Simulation summary

DFT-LDA run on AgZn2InSe4 [Pm] finished: mean atomic volume = 24 A^3/atom
HSE06@PBE run on antifluorite lithium oxide finished: calculated E_gap = 6.7 eV [measured: band gap 8.0 eV]
DFT (PBEsol) run on Li2Cu2NCl [Immm], +1.5% biaxial strain in the (010) plane finished: calculated min. direct gap = 1.725 eV
DFT (r2SCAN) run on Ni6SbTe2 [I4mm] finished: formation energy per atom = -0.2 eV per atom